DFT results

Within r2SCAN meta-GGA, tribasic magnesium phosphate (Mg3(PO4)2) [#166] is found to have a calculated band gap of 5.79 eV.

When KCuO (I-4m2) is measured, the volume is 19.82 Å³/atom (diffraction). KCuO [Cmcm] was studied in r2SCAN meta-GGA, where its volume equals 21.2 Å³/atom.